We ran HSE on rhombohedral germanium telluride and found that its calculated min. direct gap is 0.96 eV.
When Pb2BrClF2 (space group P4mm) is calculated with HSE, the calculated min. direct gap is 4.02 eV and the calculated E_g^SOC is 3.65 eV.
When Rb2SiAs2 (space group Ibam) is calculated with r2SCAN+rVV10, the calculated min. direct gap is 1.82 eV.
When the copper tantalum sulfide CuTaS3 (space group Pnma) is calculated with HSE, the calculated min. direct gap is 1.18 eV and the calculated E_g^SOC is 1.15 eV. Experiment gives CuTaS3 (Pnma) a band gap of 1.24 eV (photoluminescence) and an optical gap of 1.0 eV (roughly, at an unstated temperature, by diffuse reflectance, on a powder).
When the barium ruthenium oxide BaRu2O6 (space group P-31m) is calculated with HSE, the calculated min. direct gap is 2.27 eV.
When GeV2O6 (space group P-1) is calculated with HSE, the calculated min. direct gap is 2.44 eV, the crystal density is 4.83 g cm⁻³ and the formation energy ΔE_cp relative to the most competing phases is 52 meV atom⁻¹.
When the cobalt niobium oxide CoNbO4 (space group I41md) is calculated with HSE, the calculated min. direct gap is 3.47 eV.
When InAgGeSe4 (space group I-4) is calculated with HSE, the calculated min. direct gap is 1.88 eV and the calculated E_g^SOC is 1.76 eV. As measured, InAgGeSe4 (tetragonal) has a band gap of 1.58 eV.
We ran HSE on YSb3Se6 (space group R3m) and found that its calculated min. direct gap is 0.84 eV and its calculated E_g^SOC is 0.72 eV.
We ran HSE on tristrontium aluminate (space group R-3) and found that its calculated min. direct gap is 4.96 eV, its calculated E_g^SOC is 4.93 eV, its crystal density is 4.06 g cm⁻³ and its formation energy ΔE_cp relative to the most competing phases is 28 meV atom⁻¹. Experiment gives Sr3Al2O6 (Pa-3) a band gap of 6.3 eV.
We ran HSE on the silver cadmium indium selenide AgCdInSe3 (space group C2221) and found that its calculated min. direct gap is 1.07 eV and its calculated E_g^SOC is 0.99 eV.
We ran r2SCAN+rVV10 on the sodium copper manganese telluride NaCuMnTe2 (space group P3m1) and found that its calculated min. direct gap is 1.24 eV.
We ran HSE on Ga3CuP2Se2 (space group P-4m2) and found that its calculated min. direct gap is 1.57 eV.
When roquesite (copper indium sulfide) is calculated with r²SCAN, the calculated min. direct gap is 0.35 eV. Experimentally, it has a band gap of 1.5 eV (chalcopyrite).
When alpha-GeSe (space group Pnma) is calculated with HSE, the calculated min. direct gap is 1.42 eV and the calculated E_g^SOC is 1.11 eV. In the lab, GeSe (Pnma) shows a smallest direct gap of 1.15 eV (single crystal, room-temperature absorption) and a band gap of 1.2 eV (optical).
When B-tantalum pentoxide (space group C2/c) is calculated with HSE, the calculated min. direct gap is 4.92 eV, the calculated E_g^SOC is 4.70 eV, the crystal density is 8.73 g cm⁻³ and the formation energy ΔE_cp relative to the most competing phases is 9 meV atom⁻¹. As measured, Ta2O5 (Amm2) has a band gap of 4.0 eV (powder, diffuse reflectance). As measured, Ta2O5 (phase not stated) has a band gap of 4.2 eV (300 K). As measured, Ta2O5 (α, orthorhombic (low)) has a density of 8.3 g/cm³.
When LiCs2PSe4 (space group Fddd) is calculated with HSE, the calculated min. direct gap is 2.86 eV and the calculated E_g^SOC is 2.86 eV.
We ran HSE on Nb5SrK2SbCl18 (space group P1) and found that its calculated min. direct gap is 1.62 eV, its calculated E_g^SOC is 1.58 eV, its crystal density is 3.01 g cm⁻³ and its formation energy ΔE_cp relative to the most competing phases is 75 meV atom⁻¹.
When CdCu2SiSe3S (space group Pmn21) is calculated with HSE, the calculated min. direct gap is 1.83 eV and the calculated E_g^SOC is 1.80 eV.
When the magnesium mercury zinc sulfide MgHgZn2S4 (space group I-42m) is calculated with r2SCANh, the calculated min. direct gap is 2.69 eV, the calculated E_g^SOC is 2.67 eV, the crystal density is 4.62 g cm⁻³ and the formation energy ΔE_cp relative to the most competing phases is 29 meV atom⁻¹.
When the yttrium molybdenum oxide YMoO3 (space group Pnma) is calculated with r²SCAN, the calculated min. direct gap is 1.50 eV.
We ran r2SCAN0 on the bismuth gallium fluoride Bi11GaF36 (space group C2) (non-spin-polarized) and found that its calculated min. direct gap is 7.42 eV and its crystal density is 8.26 g cm⁻³.
When MgZrS3O12 (space group R-3) is calculated with HSE, the calculated min. direct gap is 6.09 eV.
We ran HSE on the silver zinc indium sulfide AgZn2InS4 (space group I-42m) and found that its calculated min. direct gap is 2.22 eV and its calculated E_g^SOC is 2.21 eV. When Ag0.5In0.5ZnS2 (alloy) is measured, the optical gap is 1.95 eV (solid solution of ZnS and AgInS2).
When the calcium yttrium niobium oxide Ca2YNbO6 (space group P21/c) is calculated with HSE, the calculated min. direct gap is 5.11 eV.
When PtGeSe (space group Pca21) is calculated with HSE, the calculated min. direct gap is 1.48 eV and the calculated E_g^SOC is 0.86 eV.
When ordered Ga0.75Al0.25P (space group I-42m) is calculated with HSE, the calculated min. direct gap is 2.31 eV, the crystal density is 3.66 g cm⁻³ and the formation energy ΔE_cp relative to the most competing phases is 4 meV atom⁻¹.
When the barium gadolinium nickel oxide BaGd2NiO5 (space group Immm) is calculated with HSE, the calculated min. direct gap is 3.78 eV, the calculated E_g^SOC is 3.57 eV, the crystal density is 7.76 g cm⁻³ and the formation energy ΔE_cp relative to the most competing phases is 2 meV atom⁻¹.
We ran HSE on defect chalcopyrite magnesium gallium selenide and found that its calculated min. direct gap is 2.97 eV. In experiments on it, the band gap is 2.96 eV (defect chalcopyrite-like, tetragonal, powder, 300 K, UV-Vis-NIR diffuse reflectance).
When CdIn2SnAs4 (space group I-42m) is calculated with HSE06+D3, the calculated min. direct gap is 0.51 eV, the calculated E_g^SOC is 0.41 eV, the crystal density is 5.80 g cm⁻³ and the formation energy ΔE_cp relative to the most competing phases is 2 meV atom⁻¹.
We ran HSE on strontium orthostannate (space group P42/ncm) and found that its calculated min. direct gap is 4.57 eV. When Sr2SnO4 (Cmce) is measured, the optical gap is 4.6 eV (roughly, at an unstated temperature, by optical absorption).
We ran HSE on GaAl2P3 (space group P3m1) and found that its calculated min. direct gap is 2.99 eV and its calculated E_g^SOC is 2.21 eV.